First-principles data

compound & space group & case & theory & calculated direct gap E$_g$,dir [eV] & experiment \\
\hline
rock-salt calcium selenide & Fm$\bar{3}$m & - & GW (G0W0@LDA) & 4.388 & smallest direct gap = 4.9 eV (NaCl type, single crystal, 2 K, direct gap at X point) \\
wurtzite InAs & P63mc & - & HSE06 hybrid DFT & 0.501 & InAs (wurtzite, P63mc): band gap = 0.44 eV (nanostructure, 300 K, polarized photocurrent spectroscopy) \\
InAlPAs & Pmm2 & -0.5% biaxial strain in the (001) plane & HSE06@PBE & 1.840 & - \\
NaNCO & R3m & - & PBE0@PBE & 6.894 & - \\
YScN$_2$ & P$\bar{4}$m2 & - & PBE0 & 3.832 & - \\
alpha-beryllium sulfate & - & - & HSE06 hybrid DFT & 9.210 & - \\
ZnGeN2 & R-3m & -3.6% biaxial strain in the (0001) plane, other dimensions held & DFT (PBEsol) & 1.321 & unstrained ZnGeN2 (Pna21): band gap = 3.2 eV \\
aluminum nitride & - & +2% biaxial strain in the (0001) plane & DFT-LDA & 3.731 & unstrained AlN (2H, P63mc): band gap = 6.05 eV (direct) \\
InB$_3$N$_4$ & P$\bar{4}$3m & +0.75% biaxial strain in the (001) plane & HSE06@PBE & 4.545 & - \\
SrAlGeH & P3m1 & +1% biaxial strain in the (0001) plane & GLLB-SC & 1.961 & - \\
wurtzite boron phosphide & - & +2% biaxial strain in the (0001) plane & HSE06 hybrid DFT & 3.533 & BP (F-43m): smallest direct gap = 4.25 eV (film, photo- and electroreflectance) \\
B6As & R-3m & - & DFT (PBEsol) & 2.663 & B6As (R-3m): smallest direct gap = 3.46 eV (film, room-temperature spectroscopic ellipsometry) \\